At the r²SCAN level, trirutile-type NiTa2O6 shows a lattice parameter a of 4.729 Å and a c lattice constant of 9.089 Å. When it is measured, a = 4.71, c = 9.12 Å (tetragonal, FeTa2O6 type).
According to PBE+D3, orthorhombic BaEr2ZnO5 (Pnma, #62) has an ion-clamped dielectric constant of 4.53.
According to rVV10, tetragonal Tl2TeBr6 (P4/mnc, #128) has a cell volume per atom of 33 Å³/atom. Experimentally, it has a volume of 33.10 Å³/atom (diffraction).
At the HSE level, ZnIn2Te4 (I-4) shows a computed minimum direct energy gap of 1.71 eV. Measurements on it find a smallest direct gap of 1.87 eV (reflectivity).